Compound  Space group  System  Functional  Remark  Result  measured
ordered Hg0.8Zn0.2S0.8Se0.2  R3m, no. 160  -  DFT (PBEsol)  -  E_f -0.28 eV per atom  -
Eu2BiSb2  Immm, no. 71  uniaxial strain ε = +2% along [010]  DFT (PBEsol)  -  longest Bi–X distance (X = first-shell neighbor) 3.279 Å; avg. transverse strain εT -0.545 %  -
Ca2TiSnPN3  Pm, no. 6  -  r2SCAN meta-GGA  -  mass per unit volume 4.440 g cm⁻³; mean nearest-neighbor separation 2.198 Å; a-axis lattice constant 6.162 Å; b-axis lattice constant 3.302 Å; lattice parameter c 6.300 Å; β (conventional cell) 111.1 deg  -
ordered CdS0.25Se0.25Te0.5  P-4m2, no. 115  -  DFT-LDA  -  volume 28.8 A^3/atom  -
C30H18  P21/c, no. 14  pressure: 4 GPa  rVV10  -  volume 7.9 A^3/atom  C30H18 (P21/c) at ambient pressure: volume 9.30 Å³/atom (100 K, diffraction)
Co2PdSe4  P1  P1 order  DFT (PBEsol)  -  N(E) within ~0.4 eV of EF 0.725 states/eV per atom; E − E(C2/m ordering) 21.45 meV atom⁻¹  -
MoTe2  C2/m  -  rVV10  -  N(E) within ~0.2 eV of EF 0.350 states/eV per atom; isotropic shear modulus μ (Hill approximation) 16.36 GPa; VRH-averaged elastic modulus E 43.28 GPa; Poisson's ratio (Voigt–Reuss–Hill average) 0.323  -
Fe7Ni  Fm-3m  -  r2SCAN meta-GGA  not the ground state  E_f 0.07 eV per atom  -
Hf5C4Se  R-3m  -  HSE06 hybrid DFT  -  volume 13.9 A^3/atom  -
Nb3CoNi2Si3  P3m1, no. 156  (0001) biaxial strain, ε = -1%  v2-sregTM  doubtful: the average over energy may be far from the value at the Fermi level itself, and can even change the other way  N(E) within ~0.2 eV of EF 0.534 states/eV per atom  -
Hf5In2Sn  I4/mmm  -  SevenNet-l3i5 (machine-learned potential)  -  isotropic shear modulus μ (Hill approximation) 26.22 GPa; VRH-averaged elastic modulus E 72.17 GPa; elastic stiffness constant C11 121.9 GPa; elastic stiffness constant C12 93.95 GPa; elastic stiffness constant C13 83.66 GPa; elastic stiffness constant C33 113.6 GPa  -
Pd2Si  P-62m, no. 189  (11-20) biaxial strain, ε = -3%  r2SCAN meta-GGA  -  a-axis lattice constant 6.408 Å; lattice parameter c 3.396 Å; mass per unit volume 9.579 g cm⁻³; mean nearest-neighbor separation 2.436 Å; shortest Pd nearest-neighbour distance 2.389 Å; longest Pd–X distance (X = first-shell neighbor) 2.851 Å  unstrained Pd2Si (Fe2P type, P-62m): a = 6.493 Å, density 9.589 g/cm³ (X-ray density)
SnInBiTe4  -  two-dimensional structure, uniaxial strain εxx = +3%, x ∥ shortest lattice vector  DFT-LDA  doubtful  EA 5.09 eV  -
VAu5As  P4/mmm, no. 123  -  PET-OMat-S (machine-learned potential)  not the ground state  compression modulus 109 GPa  -
V2Mn3CoSn2  R3m, no. 160  -  r²SCAN+rVV10  -  E_f 0.05 eV per atom  -
Lu3IrCo2  P-3m1  -  DFT (PBEsol)  -  magnetic moment 0.08 μB/atom  -